DFT results

r2SCAN predicts that HfRh3 (space group Pm-3m) has a mean atomic volume of 15.0 Å3/atom. When it is measured, the volume is 14.96 Å³/atom (diffraction).
r2SCAN predicts that the silver indium sulfide AgIn5S8 (space group Pmma) (no spin) has a mean atomic volume of 23.1 Å3/atom.
optB86b-vdW gives Hf2CSb (space group P63/mmc) a mean atomic volume of 17.2 Å3/atom.
r2SCAN gives the lithium strontium chloride LiSrCl3 (space group Pnma) a mean atomic volume of 22.7 Å3/atom.
r2SCAN+rVV10 gives the strontium hafnium sulfide Sr2HfS4 (space group Pbam) a mean atomic volume of 24.6 Å3/atom.
r2SCAN+rVV10 gives Nb3MoRu (space group I4mm) a mean atomic volume of 16.5 Å3/atom.
r2SCAN+rVV10 gives dehydroxylated pyrophyllite (Al2Si4O11) (space group P-1) a mean atomic volume of 12.7 Å3/atom. Experiment gives Al2Si4O11 (P-1) a volume of 13.06 Å³/atom (diffraction).
r2SCAN+rVV10 predicts that Si2BP (space group Cc) has a mean atomic volume of 15.3 Å3/atom.
r2SCAN predicts that Sr3Ni2Cu4P6 (space group I4/mmm) has a mean atomic volume of 16.2 Å3/atom.
r2SCAN gives sulvanite Cu3NbS4 a mean atomic volume of 20.6 Å3/atom. Experimentally, it has a volume of 20.80 Å³/atom (294 K, diffraction).
r2SCAN predicts that the cobalt tin antimonide Co4SnSb12 (space group Im-3) has a mean atomic volume of 22.4 Å3/atom.
HSE06 gives Mg4MnTe4Se (space group I-4) a mean atomic volume of 31.9 Å3/atom.
r2SCAN+rVV10 predicts that CaCdZn2Te4 (space group I-42m) has a mean atomic volume of 33.2 Å3/atom.
r2SCAN gives ScCuSi (space group P-62m) a mean atomic volume of 15.4 Å3/atom.
r2SCAN+rVV10 gives ordered MgSn0.5Si0.5N2 (space group I-42m) a mean atomic volume of 12.0 Å3/atom.
HSE06 predicts that the nickel molybdenum oxide Ni2Mo3O8 (space group P63mc) has a mean atomic volume of 10.8 Å3/atom.
r2SCAN+U predicts that the hafnium molybdenum oxide Hf2MoO6 (space group P-1) has a mean atomic volume of 11.2 Å3/atom.
HSE06 gives pyrochlore Bi2Pt2O7 a mean atomic volume of 12.7 Å3/atom. When Bi2Pt2O7 (Fd-3m) is measured, the volume is 12.68 Å³/atom (diffraction).
r2SCAN gives the thallium niobium selenide TlNbSe2 (space group P-6m2) a mean atomic volume of 25.2 Å3/atom.
r2SCAN predicts that the scandium indium tantalum oxide Sc3In5TaO14 (space group P321) has a mean atomic volume of 13.1 Å3/atom.
rev-vdW-DF2 predicts that LaI4 (space group P-1) has a mean atomic volume of 42.2 Å3/atom.
r2SCAN gives PdPt2Zn8 (space group Immm) a mean atomic volume of 14.6 Å3/atom.
r2SCAN predicts that the cesium lithium magnesium sulfide CsLiMgS2 (space group I-4m2) has a mean atomic volume of 24.9 Å3/atom.
r2SCAN predicts that NaSrBr3 (space group R-3) has a mean atomic volume of 34.1 Å3/atom.
r2SCAN gives Y2NiOs3 intermetallic (space group P63/mmc) a mean atomic volume of 17.3 Å3/atom.
r2SCAN+rVV10 predicts that NbAsTe (space group Immm) has a mean atomic volume of 21.1 Å3/atom.
r2SCAN gives scheelite-type BaWO4 (space group I41/a) a mean atomic volume of 16.8 Å3/atom.
r2SCAN+U predicts that the lithium iron chromium oxide Li3FeCr2O6 (space group C2/m) has a mean atomic volume of 8.9 Å3/atom.
r2SCAN+rVV10 predicts that Ag2SiO3 (space group P212121) has a mean atomic volume of 13.2 Å3/atom. In the lab, it shows a volume of 13.35 Å³/atom (diffraction).
HSE06+D3 predicts that ZrSbSe (space group Immm) has a mean atomic volume of 21.9 Å3/atom.
r2SCANh predicts that the bismuth tin selenide Bi2SnSe4 (space group R-3m) has a mean atomic volume of 29.3 Å3/atom.
r2SCAN gives KAs4O6(N3) (space group P6/mmm) a mean atomic volume of 16.2 Å3/atom.